| compound | space group | case | experiment | functional | theoretical band gap [eV] |
|---|---|---|---|---|---|
| CuCNS | P63mc | - | band gap = 3.6 eV | SCAN0 | 4.14 |
| NaYSTe | R3m, No. 160 | same cell size and shape as YInSTe | - | N12-SX | 2.13 |
| SnGeSi | C2/m, No. 12 | - | - | HSE06 hybrid DFT | 0.50 |
| BiAgOSe | P4/nmm, No. 129 | - | band gap = 0.95 eV (powder, diffuse reflectance) | r2SCAN+D3(BJ) | 0.77 |